DFT results

r²SCAN gives Nb3W (space group P4/mmm) a ΔEf of -0.01 eV/atom. HSE06+D3 predicts that MgGe4Se2 (space group R-3m) has a ΔEf of -0.49 eV/atom. PBEsol predicts that In2S (space group P-3m1) has a ΔEf of -0.28 eV/atom. r²SCAN gives Hf3Ti2SnB8 (space group P-6m2) a ΔEf of -0.98 eV/atom. r²SCAN gives Zn3GaAl4 (space group R-3m) a ΔEf of 0.04 eV/atom. r²SCAN+U gives CaCu2O4 (space group Pbcm) a ΔEf of -1.46 eV/atom. r²SCAN predicts that BiSn2O6 (space group P42/mnm) has a ΔEf of -1.54 eV/atom. r²SCAN gives In11S16 (space group R-3m) a ΔEf of -0.77 eV/atom. r²SCAN predicts that KVWO6 (space group Pna21) has a ΔEf of -2.44 eV/atom. r²SCAN predicts that Al2Si7As2 (space group R3m) has a ΔEf of -0.19 eV/atom. r²SCAN predicts that Zr5Sn3S (space group P63/mcm) has a ΔEf of -0.98 eV/atom. r²SCAN gives Nb3Sb2Te5 (space group I-43m) a ΔEf of -0.46 eV/atom. r²SCAN+rVV10 predicts that PbSn9O20 (space group P2/m) has a ΔEf of -1.85 eV/atom. HSE06 gives BiGeTe3 (space group R-3) a ΔEf of -0.20 eV/atom. r²SCAN predicts that ScCo2In (space group Fm-3m) has a ΔEf of -0.22 eV/atom. r²SCAN predicts that Ru4BeSi2 (space group Pnma) has a ΔEf of -0.45 eV/atom. Experimentally, PbO2 (Pbcn) has a formation enthalpy of -63.2 kcal/mol (α, 298 K). HSE06 predicts that α-PbO2 (space group Pbcn) has a ΔEf of -0.74 eV/atom. r²SCAN predicts that Ga3AlO6 (space group R-3) has a ΔEf of -2.36 eV/atom. r²SCAN+rVV10 predicts that RhTa13O34 (space group P-1) has a ΔEf of -3.01 eV/atom. r²SCAN predicts that ZnGa3Al4 (space group P4/mmm) has a ΔEf of 0.09 eV/atom. r²SCAN gives Li3PtGaGe (space group P3m1) a ΔEf of -0.55 eV/atom. PBEsol gives TiBeGe (space group P63/mmc) a ΔEf of -0.48 eV/atom. r²SCAN+D4 gives NbSiTe (space group P4/nmm) a ΔEf of -0.57 eV/atom. HSE06 gives CsVF3 (space group Pm-3m) a ΔEf of -3.08 eV/atom. PBEsol gives Zr3B3N (space group Cmcm) a ΔEf of -1.24 eV/atom. As measured, SiP (Cmc21) has a formation enthalpy of -15 kcal/mol. r²SCAN predicts that SiP (space group P63/mmc) has a ΔEf of -0.18 eV/atom. PBEsol gives HfTaW3Re (space group R3m) a ΔEf of -0.10 eV/atom. PBEsol predicts that ordered Sr0.5Ca0.5NiH3 (space group Fm-3m) has a ΔEf of -0.51 eV/atom. r²SCAN gives ordered HgTa0.5Nb0.5O3 (space group Ima2) a ΔEf of -2.21 eV/atom. As measured, BiTe (P-3m1) has a formation enthalpy of -34 kJ/mol (298 K, EMF of concentration cells). r²SCAN+rVV10 predicts that BiTe (space group Fm-3m) has a ΔEf of -0.07 eV/atom. r²SCAN gives TaPt2 (space group Immm) a ΔEf of -0.80 eV/atom. r²SCAN gives BaSr2Ge3O9 (space group P-1) a ΔEf of -2.53 eV/atom.